Computed values

According to r2SCAN+rVV10, ordered SnTe$_{0.25}$S$_{0.75}$ (space group #6) has an avg. on-site spring constant k of Sn of 77 N/m, an avg. on-site spring constant k of Te of 87 N/m and an avg. on-site spring constant k of S of 81 N/m. At the HSE06 + spin-orbit coupling level, holes in perovskite SrTaO2N (space group I4/mcm) shows a peak thermoelectric power factor per relaxation time at 300 K for a thermopower magnitude of 100 μV/K or more of 10 ×10¹⁰ W/(m K² s) and a peak thermoelectric power factor per relaxation time at 600 K for a thermopower magnitude of 100 μV/K or more of 46 ×10¹⁰ W/(m K² s). According to r2SCAN+U, Fe$_{2}$Bi$_{2}$O$_{7}$ (space group #227) has a calculated E$_{g}$ of 0.00 eV. According to r2SCAN meta-GGA, trippkeite copper(II) metaarsenite has a total magnetic moment per atom of 0.14 Bohr magnetons per atom. In experiments on CuAs2O4 (P42/mbc), the saturation moment per atom is 0.15 μB (tetragonal trippkeite (schafarzikite type), 1.85 K, SQUID magnetization).